Simulation summary

[GGA-PBEsol] PdAlTe4 (C2/m), -2.4% biaxial strain parallel to (001): volume = 24.6 A^3/atom
[MACE-MPA-0 (machine-learned potential)] AlBP2 (Pmn21): volume = 15.7 A^3/atom
[PET-MAD-S 1.6 (machine-learned potential)] SrZrV2O8 (P-3m1): volume = 15.7 A^3/atom
[OFR2] Hf3ZrCN3 (Pm-3m): volume = 11.8 A^3/atom
[GGA-PBEsol] CrGe (P213), +1% biaxial strain parallel to (001): volume = 13.2 A^3/atom
[r²SCAN+rVV10] Zn2SiO4 (Fd-3m): volume = 9.6 A^3/atom [measured: Zn2SiO4 (R-3): volume = 12.42 Å³/atom (diffraction)]
[HSE] NaKPdC2 (P3m1): volume = 21.7 A^3/atom
[SevenNet-l3i5 (machine-learned potential)] Ba2Cr2OSe2F2 (I4/mmm) (remark: not the ground state): volume = 20.3 A^3/atom
[EAM (force field)] ZrTiAg (I4mm), under uniaxial strain of -1% in the [100] direction: volume = 19.6 A^3/atom
[r²SCAN] kesterite Ag2ZnGeS4 (I-4): volume = 21.5 A^3/atom
[SG4] Ba3Pt3AlZn2In3 (Cm): volume = 25.8 A^3/atom
[PET-OMat-S+D3(BJ) (machine-learned potential)] Ga3Al3TeSe2S3 (P31m), +1% biaxial strain parallel to (0001): volume = 24.0 A^3/atom
[HSE] Cs2SrMgBi2 (P-4m2): volume = 44.4 A^3/atom
[GGA-PBEsol] MgCdTeS (Cm): volume = 28.1 A^3/atom
[SCAN+rVV10] rhombohedral graphite (C) (R-3m): volume = 8.7 A^3/atom [measured: volume = 8.74 Å³/atom (diffraction)]
[DFT-LDA] LaAgIn5 (P4/mmm): volume = 23.9 A^3/atom